First-principles data

Task: estimate the TM result for YBiO2F2 [P-4m2].
Answer: strong-absorption onset (α = 10 μm⁻¹) 3.846 eV, reflectance at 589 nm 15.47 %, refractive index n (λ = 589 nm) 2.297, k (589 nm) 0.000, refractive index n (λ = 193 nm) 1.789 and k (193 nm) 1.476

Q: What does PET-OMat-S (machine-learned potential) give for Be2 P4 Si1 Sn1 [I4̄, #82] (remark: without LO-TO splitting)?
A: The top zone-centre optical mode is 602 cm⁻¹.

Task: estimate the PBEsol result for Ca1 Te5 Zn4 [I4̄m2, #119].
Answer: minimum optical phonon frequency ω_min at the Γ point (imaginary modes negative) 16.07 cm⁻¹

Task: estimate the MACE-MPA-0 (machine-learned potential) result for Ba2AuO2Cl [R-3m] (+1% biaxial strain in the (11-20) plane).
Answer: strain-induced change in total energy 0.948 meV per atom and average in-plane normal stress (+ tensile, − compressive) 0.553 GPa

Q: What does PBEsol give for Ba1 Ca2 O1 P2 Sr1 [I4mm, #107] (remark: doubtful)?
A: The ⟨ε_∞⟩ is 8.177 and the direction-averaged n(0) is 2.860.

Task: estimate the r2SCAN result for Bi1 K1 Li2 [Pmmn, #59].
Answer: E_form -0.61 eV/atom

Task: estimate the PBEsol result for Cu2 La1 O2 Sc1 Te2 [P4mm, #99].
Answer: minimum optical phonon frequency ω_min at the Γ point (imaginary modes negative) 42.57 cm⁻¹

Q: What does PBEsol give for zinc tin arsenide [R3m, #160] (remark: without LO-TO splitting)?
A: The top zone-centre optical mode is 240 cm⁻¹.

Task: estimate the MACE-MPA-0 (machine-learned potential) result for H1 K1 Se1 [R3m, #160].
Answer: atomic volume 25.8 Å³/atom

Task: estimate the PBEsol result for Nb3Pd [Pm-3n] (on the lattice of V3Pd) (remark: without LO-TO splitting).
Answer: top zone-centre optical mode 347 cm⁻¹

Task: estimate the PET-OMat-S (machine-learned potential) result for Au1 Ga1 Te2 [I4̄2d, #122] (with the lattice vectors of AgGaTe₂).
Answer: minimum optical phonon frequency ω_min at the Γ point (imaginary modes negative) 19.00 cm⁻¹

Q: What does SevenNet-l3i5 (machine-learned potential) give for Be1 Se2 Te3 Zn4 [Cm, #8]?
A: The VRH shear modulus G is 21.48 GPa, the E_Hill is 56.00 GPa, the VRH Poisson's ratio is 0.303, the longitudinal wave speed c_L in a polycrystal is 3.820 km s⁻¹, the transverse sound velocity v_t of the polycrystalline aggregate is 2.029 km s⁻¹ and the Debye characteristic temperature from elastic data is 228.4 K.

Q: What does r2SCAN+rVV10 give for In2 Mg1 O1 Y1 [P4/mmm, #123]?
A: The electronic density of states near the Fermi level (within about 0.4 eV) is 0.425 states/eV per atom.

Q: What does PET-OMAD-S (machine-learned potential) give for Sc3 Se1 W2 [Immm, #71]?
A: The atomic volume is 19.7 Å³/atom.

Q: What does PBEsol+DMFT give for Al1 Fe4 Ge3 [Im3̄m, #229]?
A: The largest long-lived d-shell local moment in the paramagnetic state is 0.143 Bohr magnetons, the instantaneous d-shell moment (maximum over sites) is 1.634 Bohr magnetons and the quasiparticle mass renormalization is 1.324.

Q: What does r2SCAN+D3(BJ) give for Al1 Cl2 In1 O2 [Pmm2, #25] (remark: without LO-TO splitting)?
A: The top zone-centre optical mode is 744 cm⁻¹.

Task: estimate the OFR2 result for Mo2RuNi [Pmm2].
Answer: electronic density of states near the Fermi level (within about 0.2 eV) 1.004 states/eV per atom and Fermi-surface average of v_F 3.491 10⁵ m/s

Task: estimate the optB88-vdW result for Al3 Ba1 Mg1 [I4̄m2, #119] (remark: without LO-TO splitting).
Answer: top zone-centre optical mode 311 cm⁻¹

In experiments on unstrained V3Sn (Pm-3n), the volume is 15.39 Å³/atom (diffraction).
Task: estimate the r2SCAN result for A15 V₃Sn (-1.5% strain applied along the [110] axis).
Answer: atomic volume 15.0 Å³/atom

Q: What does OFR2 give for In2 Nb1 Rh4 Ta3 [Amm2, #38]?
A: The calculated electronic band gap is 0.00 eV.

Task: estimate the r2SCAN result for SbGaO3 [Pcca].
Answer: minimum optical phonon frequency ω_min at the Γ point (imaginary modes negative) -98.22 cm⁻¹, ⟨ε_∞⟩ 4.690 and direction-averaged n(0) 2.166

Task: estimate the HSEsol result for Ca1 Ge1 Rh1 Si2 [I4mm, #107] (with the lattice vectors of SrRhGeSi₂).
Answer: electronic density of states near the Fermi level (within about 0.2 eV) 0.298 states/eV per atom

Q: What does WC give for Hf1 N2 Zn1 [I4̄2d, #122]?
A: The E_form is -1.26 eV/atom.

Q: What does LDA give for 1T-zirconium ditelluride [P3̄m1, #164]?
A: The electronic density of states near the Fermi level (within about 0.2 eV) is 0.323 states/eV per atom and the Fermi-surface average of v_F is 4.386 10⁵ m/s.

Task: estimate the PBEsol result for α-silver aluminate (at p = 6 GPa).
Answer: K_0 198 GPa

Task: estimate the r2SCAN+D3(BJ) result for H4 S3 Se1 Sr2 [Cm, #8] (-1% strain applied along the [001] axis).
Answer: first-shell S bond distance (max.) 1.342 Å and ⟨ε_⊥⟩ 0.357 %

Task: estimate the SevenNet-l3i5 (machine-learned potential) result for C1 F2 N2 Sr2 [P3̄m1, #164] (-1% strain applied along the [11̄00] axis).
Answer: atomic volume 17.3 Å³/atom

Task: estimate the HSE06 result for Cl1 F3 H2 Na2 [Pm, #6] (biaxially strained by +1.5% in the (001) plane).
Answer: calculated lowest direct bandgap 6.245 eV, strain-induced change in total energy 0.771 meV per atom and average in-plane normal stress (+ tensile, − compressive) 0.530 GPa

Q: What does PBEsol give for B1 In3 P2 Sb2 [Cm, #8]?
A: The atomic volume is 25.2 Å³/atom.

Q: What does r2SCAN give for Ca1 Rh2 Y1 [P4/mmm, #123]?
A: The atomic volume is 19.8 Å³/atom.

Q: What does SOGGA give for Ag1 As4 Li3 Sr4 [I4̄2m, #121]?
A: The atomic volume is 22.9 Å³/atom.

Q: What does PET-MAD-S 1.6 (machine-learned potential) give for As4 In5 Sb1 [R3m, #160] (-0.75% strain applied along the [112̄0] axis)?
A: The strain-induced change in total energy is 0.338 meV per atom and the applied uniaxial stress (σ > 0 for tension) is -0.479 GPa.